Cs2NaAs7 (P21/c): calculated and measured properties

### Volume
| source | value | notes |
|---|---|---|
| r2SCAN+rVV10 | 32.42 Å³/atom | calculated |
| experiment | 32.60 Å³/atom | 200 K, diffraction |